DFT (PBE) predicts that Cu₂In₂SnSb [No. 115] (remark: doubtful: it includes the strain energy of another functional's geometry) has a ΔHf of 0.0 eV atom⁻¹.

DFT (PBE) gives Fe₂Cd₃Ge [No. 227] a V/N of 17 A^3/atom.

DFT (PBE) gives ZnFe2Se4 [Fd-3m] a DOS near EF (about ±0.4 eV) of 0.883 states/eV per atom, a spin polarisation in the vicinity of the Fermi level of -71.98 % and a largest on-site spin moment of 0.989 μ_B.

GFN1-xTB (tight binding) gives rutile-type RuO₂ (under uniaxial strain of -1% in the [001] direction) a V/N of 11 A^3/atom. Experimentally, unstrained RuO2 (P42/mnm) has a volume of 10.45 Å³/atom (diffraction).

PBE+D3(BJ) gives TiPtS₄ [No. 10] a lowest optical-branch frequency at the BZ center (negative for an imaginary mode) of -202.8 cm-1.

PBE+D3(BJ) predicts that Ga2SeS [P-6m2] (remark: without LO-TO splitting) has a highest phonon wavenumber at q = 0 (without LO–TO splitting) of 341 cm-1. Experiment gives GaSe0.5S0.5 (alloy, layered hexagonal, P63/mmc) a highest zone-centre phonon of 340 cm⁻¹ (Raman spectroscopy).

rev-vdW-DF2 predicts that Janus SnSSe (P3m1 ordering, 50% unlike pairs) has a V/N of 25 A^3/atom.

PET-OMat-S (machine-learned potential) predicts that BaSrZr₂O₆ [No. 123] (at a pressure of 1.5 GPa) has a V/N of 15 A^3/atom.

PBE+U predicts that NiBi₂SiO₆ [No. 146] has a largest on-site spin moment of 1.779 μ_B.

MACE-MPA-0 (machine-learned potential) gives InCu₇O₄ [No. 12] ((001) in-plane biaxial strain of +1.2%) a V/N of 15 A^3/atom.

DFT (PBE) gives Cs2MoLiF6 [Fm-3m] a theoretical density of 4.726 g/cm^3, a mean NN distance of 2.316 Å, a unit cell dimension a of 8.787 Å and an average distance from the Li site to its 6 nearest neighbors of 2.301 Å.

DFT (PBEsol) predicts that Hf2Zr2C3N [R-3m] (-2.4% biaxial strain in the (0001) plane) has a V/N of 12 A^3/atom.

r²SCAN0 gives Sc2InAlN4 [Pmmm] (-1.5% biaxial strain in the (001) plane) a computed lowest direct bandgap of 2.977 eV.

MACE-MPA-0 (machine-learned potential) predicts that GaAl₂BAs₄ [No. 25] has a B0 of 76 GPa.

DFT (PBEsol) gives Sr₂NiCoO₆ [No. 123] a theoretical density of 5.972 g/cm^3, a mean NN distance of 2.037 Å, a unit cell dimension a of 5.320 Å, a lattice parameter c of 3.820 Å and an average distance from the Ni site to its 6 nearest neighbors of 1.900 Å.

r2SCAN meta-GGA gives ordered WSe₁.₂₅Te₀.₇₅ [No. 156] (in the Pt₄Se₅Te₃ lattice) a DOS near EF (about ±0.4 eV) of 0.947 states/eV per atom.

DFT (PBEsol) predicts that Ba₂ZrTiO₆ [No. 25] ((001) in-plane biaxial strain of -3%) has an electron effective mass m* of 0.69 m_0.

GFN1-xTB (tight binding) predicts that InAl₂P₂As [No. 156] has a second-order elastic constant C44 of 20.66 GPa, a Hill-averaged Poisson ratio of 0.332, an empirical Vickers hardness estimate of 3.764 GPa, an aggregate compressional wave velocity VP of 5.196 km s⁻¹, a vt (polycrystal) of 2.607 km s⁻¹ and a ΘD (elastic) of 305.8 K.

DFT (PBEsol) gives C₇Si₅ [No. 5] a vt (polycrystal) of 7.402 km s⁻¹ and a ΘD (elastic) of 1140 K.

DFT-LDA gives Ta₃Nb₃C₂N₄ [No. 164] (remark: doubtful: it includes the strain energy of another functional's geometry) a ΔHf of -1.1 eV atom⁻¹.

rSCAN predicts that Si3CGe2 [Imm2] (+4.5% biaxial strain in the (001) plane, other dimensions held) has a DOS near EF (about ±0.2 eV) of 0.061 states/eV per atom.

DFT (PBEsol) gives RbLiTa₂O₆ [No. 225] (in the CsLiTa₂O₆ lattice) a mean NN distance of 2.177 Å and an average distance from the Rb site to its 12 nearest neighbors of 2.844 Å.

PET-OMAD-S (machine-learned potential) predicts that a sheet of BiSbSeTe2 (remark: without LO-TO splitting) has a highest phonon wavenumber at q = 0 (without LO–TO splitting) of 183 cm-1.

DFT (PBE) predicts that Sr₄Cd₄Pb₃Te₃ [No. 8] has a ΔHf of -0.6 eV atom⁻¹.